Calculated properties

Compound	Symmetry	observed	Theory	Result
Re3KO2N4	Amm2, No. 38	-	r2SCAN+rVV10	mass density 8.07 g/cm3; energy relative to competing phases 1 meV per atom; atomisation energy per atom 5.74 eV/atom
ZnLi2Ge	Pmmn, No. 59	ZnLi2Ge (F-43m): volume = 14.28 Å³/atom (diffraction)	r2SCAN	average volume per atom 14.7 Å3/atom
NbNaKOF5	Pna21, No. 33	-	GW (G₀W₀@r2SCAN)	calculated band-gap energy 8.83 eV
Na3YMn2O6	P-1	-	r2SCAN+U+rVV10	ΔHf -2.36 eV/atom